Calculated properties

According to r2SCAN, MoN (P6<sub>3</sub>/mmc) (+2.4% uniaxial deformation along [0001], cell otherwise fixed) has a mean nearest-neighbour distance of 2.178 Å, a shortest bond length from N to its first coordination sphere of 2.155 Å and a distance from N to its farthest first-shell neighbor of 2.246 Å.
According to PET-OMAD-S (machine-learned potential), Cd2CuO3 (Immm) (+1% biaxial strain in the (100) plane) has a cell volume per atom of 12.1 Å³/atom.
According to PBE, Ta<sub>5</sub>Fe<sub>2</sub>Co<sub>3</sub>C<sub>5</sub> (Pmmn) has a formation enthalpy of -0.15 eV/atom.
At the r2SCAN level, HfV<sub>2</sub>TiSi<sub>8</sub> (Cm) ((001) in-plane biaxial strain of +1%) shows a distance from Si to its farthest first-shell neighbor of 3.260 Å and a perpendicular strain ε<sub>⊥</sub> along the (001) normal of -0.626 %.
At the PBE level, Cu<sub>5</sub>Ta<sub>3</sub> (P-6m2) shows a density of states within about 0.2 eV of the Fermi energy of 1.021 states/eV per atom.
According to PW91, 4H-Ag (P63/mmc) has a cell volume per atom of 18.0 Å³/atom. In experiments on it, the volume is 18.04 Å³/atom (diffraction).
At the MACE-MPA-0 (machine-learned potential) level, SnSi<sub>4</sub>C<sub>5</sub> (Imm2) shows a G<sub>H</sub> of 134.6 GPa, a polycrystalline Young's modulus (Hill) of 328.1 GPa, a ν<sub>VRH</sub> of 0.219, a theoretical Vickers hardness (H<sub>v</sub>, empirical model) of 20.32 GPa, a v<sub>L</sub> (polycrystal) of 9.467 km/s and a S-wave velocity of the polycrystalline material of 5.676 km/s.
According to PET-OMAD-S (machine-learned potential), Cu5AuSn2 (Amm2) (+0.5% biaxial strain in the (010) plane) has a cell volume per atom of 14.8 Å³/atom.
At the r2SCAN level, a 2D sheet of ordered AlTe0.25Se0.25S0.5 shows a mean nearest-neighbour distance of 2.414 Å, a thickness t measured between outermost atomic centres of 4.981 Å, a lattice parameter a of 3.753 Å, a unit-cell edge length b of 6.471 Å and an average Al-site bond length (4 nearest neighbors) of 2.476 Å.
According to SevenNet-l3i5 (machine-learned potential), Pd2Ni2GeSi3 (Pm) (+3% biaxial strain in the (001) plane, other dimensions held) has a strain energy of 24.42 meV per atom and an average in-plane stress (tensile positive) of 8.656 GPa.
At the r2SCAN level, TiCo<sub>2</sub>Be (Fm-3m) shows a cell volume per atom of 10.7 Å³/atom.
According to PBEsol, CsAlSTe (Pmm2) has a cell volume per atom of 34.9 Å³/atom.
According to Stillinger-Weber (force field), Hg<sub>2</sub>SSe (P-4m2) (uniaxial [001] strain of +1%) has a frequency of the lowest Γ-point optical mode (negative values denote imaginary frequencies) of 69.77 cm^-1.
According to PBEsol, HfTaN<sub>2</sub> (P-6m2) (in the HfWN<sub>2</sub> lattice) (remark: without LO-TO splitting) has a highest-frequency Γ mode without LO–TO splitting of 610 cm^-1.
According to HSE06, NaLiBa<sub>2</sub>Pd<sub>2</sub>H<sub>6</sub> (P-3m1) has a calculated energy gap of 2.16 eV.
At the LDA level, IrMn (P4/mmm) (+2.4% biaxial strain in the (001) plane, other dimensions held) shows a density of states within about 0.4 eV of the Fermi energy of 1.036 states/eV per atom, a largest local magnetic moment (spin contribution) of 1.777 μ_B, a strain energy of 28.23 meV per atom and an average in-plane stress (tensile positive) of 14.48 GPa.
According to PBEsol+U, Mg<sub>2</sub>HfSiO<sub>6</sub> (R3) (remark: doubtful) has a harmonic average of the effective mass of holes over crystal directions of 2.977 mₑ.
According to PBE+D3(BJ), Cs<sub>2</sub>NaAuCl<sub>6</sub> (I4/mmm) (remark: doubtful) has a harmonic average of the effective mass of holes over crystal directions of 2.659 mₑ.
At the PBE level, WC2 (P6222) shows a formation enthalpy of 1.21 eV/atom.
At the MACE-MPA-0 (machine-learned potential) level, Li<sub>16</sub>Ta<sub>2</sub>As<sub>8</sub>O (R-3) shows a frequency of the lowest Γ-point optical mode (negative values denote imaginary frequencies) of 50.47 cm^-1.
According to RPBE, CdHgSSe (P3m1) has a G<sub>H</sub> of 13.51 GPa, a polycrystalline Young's modulus (Hill) of 36.54 GPa, a single-crystal elastic constant C11 of 60.89 GPa, a single-crystal elastic constant C12 of 34.91 GPa, a single-crystal elastic constant C13 of 28.09 GPa and a single-crystal elastic constant C33 of 68.47 GPa.
According to PBE+D3(BJ), BiSbS<sub>3</sub> (R3m) has a cell volume per atom of 24.5 Å³/atom.
At the PBEsol level, Sr<sub>2</sub>SnTiO<sub>6</sub> (Pmm2) shows a calculated smallest direct gap of 2.877 eV.
At the PET-OMAD-S+D3(BJ) (machine-learned potential) level, WMoS<sub>2</sub>Se<sub>2</sub> (Cm) ((100) in-plane biaxial strain of -1.5%) shows a strain energy of 6.893 meV per atom and an average in-plane stress (tensile positive) of -4.315 GPa.
According to r2SCAN, GeSc<sub>3</sub>SbS<sub>7</sub> (P3m1) has an electron effective mass of 1.45 mₑ.
According to PBEsol, Nb<sub>5</sub>N<sub>6</sub> (P6<sub>3</sub>/mcm) (remark: doubtful) has a density of states within about 0.4 eV of the Fermi energy of 0.283 states/eV per atom.
According to PET-MAD-S 1.6 (machine-learned potential), Tl<sub>3</sub>ClBr<sub>2</sub> (P-6m2) has a G<sub>H</sub> of 7.01 GPa, a polycrystalline Young's modulus (Hill) of 18.72 GPa, a single-crystal elastic constant C11 of 23.09 GPa, a single-crystal elastic constant C12 of 14.76 GPa, a single-crystal elastic constant C13 of 15.73 GPa and a single-crystal elastic constant C33 of 34.26 GPa.
According to r2SCAN, Nb<sub>2</sub>VN<sub>3</sub> (P-6m2) ((0001) in-plane biaxial strain of +1.2%) has a density of states within about 0.4 eV of the Fermi energy of 0.187 states/eV per atom, a strain energy of 6.479 meV per atom and an average in-plane stress (tensile positive) of 8.692 GPa.
According to Stillinger-Weber (force field), Zn5STe4 (R3m) has a G<sub>H</sub> of 26.78 GPa, a polycrystalline Young's modulus (Hill) of 71.18 GPa, a single-crystal elastic constant C11 of 115.6 GPa, a single-crystal elastic constant C12 of 57.08 GPa, a single-crystal elastic constant C13 of 45.33 GPa and a single-crystal elastic constant C33 of 101.3 GPa.
According to PBE, wurtzite ZnO (P63mc) (+1% uniaxial strain along [0001], other dimensions held) (remark: without LO-TO splitting) has a highest-frequency Γ mode without LO–TO splitting of 504 cm^-1. In experiments on ZnO (P63mc), the highest zone-centre phonon is 552 cm⁻¹ (the silent B1 mode, at 10 K, by inelastic neutron scattering, on a single crystal).
At the r2SCAN level, a two-dimensional (2D) nanosheet of GeS (isotropic in-plane strain of +0.75%) shows an IP of 5.40 eV.
At the PBEsol level, PtS (P4<sub>2</sub>/mmc) ((100) in-plane biaxial strain of +0.5%) shows a cell volume per atom of 18.4 Å³/atom. In experiments on unstrained PtS (P42/mmc), the volume is 18.36 Å³/atom (diffraction).